Calculated properties

Within vdW-DF-cx, alpha-Co in #194 is found to have a net magnetization of 1.59 μ_B/atom. As measured, Co (P63/mmc) has a saturation moment per atom of 1.72 μB (single crystal, Magnetization curves down to 2.4 K).